{"formula": "intermetallic CaMgPb", "sg": "Pnma", "xc": "DFT-r2SCAN", "volume [Å³/atom]": 28}
{"formula": "Mg2Ti2C", "sg": "P-3m1", "case": "no spin", "xc": "DFT-r2SCAN", "volume [Å³/atom]": 17}
{"formula": "barium gold nitride (Ba2AuN)", "sg": "P63/mmc", "xc": "DFT-r2SCAN", "volume [Å³/atom]": 28}
{"formula": "calcium metaborate", "sg": "Ama2", "case": "no spin", "xc": "DFT-PBE", "volume [Å³/atom]": 10, "observed": "CaB2O4 (Pccn): volume 10.35 Å³/atom (diffraction)"}
{"formula": "rubidium lithium silver chloride (Rb2LiAgCl6)", "sg": "I4/mmm", "xc": "HSEsol", "volume [Å³/atom]": 26}
{"formula": "magnesium cadmium tungsten oxide (MgCd2WO6)", "sg": "R3", "xc": "HSEsol", "volume [Å³/atom]": 12}
{"formula": "B2O3", "sg": "P41212", "xc": "DFT-HSE06", "volume [Å³/atom]": 14, "observed": "B2O3 (P3121): volume 9.05 Å³/atom (diffraction)"}
{"formula": "silver tin telluride (AgSnTe2)", "sg": "I41/amd", "xc": "DFT-PBE", "volume [Å³/atom]": 28}
{"formula": "K4Sc3SbS8", "sg": "C2/m", "xc": "r2SCAN+rVV10", "volume [Å³/atom]": 23}
{"formula": "CrPSe3", "sg": "Fdd2", "xc": "DFT-PBE", "volume [Å³/atom]": 23}
{"formula": "Ca4Cd2AsP3", "sg": "Cm", "xc": "DFT-r2SCAN", "volume [Å³/atom]": 24}
{"formula": "Cs2CeI4Cl2", "sg": "I4/mmm", "xc": "DFT-r2SCAN", "volume [Å³/atom]": 44}
{"formula": "ThFe3Ni2", "sg": "P6/mmm", "xc": "DFT-r2SCAN", "volume [Å³/atom]": 15}
{"formula": "LaRhPtGeSi", "sg": "P4/nmm", "xc": "DFT-r2SCAN", "volume [Å³/atom]": 18}
{"formula": "sodium cobalt oxide (Na2CoO3)", "sg": "Cm", "xc": "DFT-r2SCAN", "volume [Å³/atom]": 10}
{"formula": "V5SiSb2", "sg": "I4/mcm", "xc": "DFT-r2SCAN", "volume [Å³/atom]": 16}
{"formula": "intermetallic LaNiPt4", "sg": "P-6m2", "xc": "DFT-PBE", "volume [Å³/atom]": 18}
{"formula": "RbMn2PTe", "sg": "I4mm", "xc": "DFT-r2SCAN", "volume [Å³/atom]": 27}
{"formula": "Cd2GeS4", "sg": "I-4", "xc": "HSEsol", "volume [Å³/atom]": 23}
{"formula": "cesium manganese gold fluoride (Cs2MnAuF8)", "sg": "C2/m", "xc": "r2SCAN+U+rVV10", "volume [Å³/atom]": 18}
{"formula": "lithium lutetium telluride (LiLuTe2)", "sg": "P-3m1", "xc": "r2SCAN+rVV10", "volume [Å³/atom]": 27}
{"formula": "intermetallic CeOsGa", "sg": "C2/m", "xc": "DFT-r2SCAN", "volume [Å³/atom]": 20}
{"formula": "barium manganese copper germanide (BaMnCu3Ge3)", "sg": "P4/nmm", "xc": "r2SCAN+rVV10", "volume [Å³/atom]": 18}
{"formula": "AgAlSiO4", "sg": "I-4", "xc": "DFT-PBE", "volume [Å³/atom]": 14}
{"formula": "Y3Mn3ZnGa2", "sg": "P-62m", "xc": "DFT-r2SCAN", "volume [Å³/atom]": 21}
{"formula": "LaRhPb", "sg": "P-62m", "xc": "DFT-r2SCAN", "volume [Å³/atom]": 24}
{"formula": "actinium(III) iodide", "sg": "I4/m", "xc": "DFT-r2SCAN", "volume [Å³/atom]": 53}
{"formula": "Tl2CoO3", "sg": "P21", "xc": "r2SCAN+U", "volume [Å³/atom]": 17}
{"formula": "cerium nickel antimonide (CeNi2Sb2)", "sg": "P4/nmm", "xc": "DFT-PBE", "volume [Å³/atom]": 20}
{"formula": "GdWB2", "sg": "Pmmn", "xc": "DFT-r2SCAN", "volume [Å³/atom]": 14}
{"formula": "calcium chromium rhodium oxide (CaCrRhO4)", "sg": "P21/m", "xc": "r2SCAN+U", "volume [Å³/atom]": 12}
{"formula": "HoAsS", "sg": "Pnma", "xc": "DFT-PBE", "volume [Å³/atom]": 21}